DFT results

compound; space group; system; method; result; measured
InTe; C2/m; with the lattice vectors of InSe; DD-r2SCANH+SOC; calculated bandgap 1.0 eV; unstrained InTe (I4/mcm): band gap 0.22 eV (polycrystal, optical absorption)
CuNiSn; P4/nmm; -; DFT-r2SCAN; ρλ along the c-axis 7.599 10⁻¹⁶ Ω m²; -
BaAgAuSiSe4; C2; -; DFT-PBEsol; "speed of sound (longitudinal, polycrystalline) 2.867 km/s; transverse wave speed cT in a polycrystalline solid 1.369 km/s; θD from elastic constants 155.1 K"; -
AuIn; Pnma; -; DFT-HSE06; formation energy per atom -0.2 eV atom⁻¹; AuIn (phase not stated): formation enthalpy -10.8 kcal/mol (298.15 K)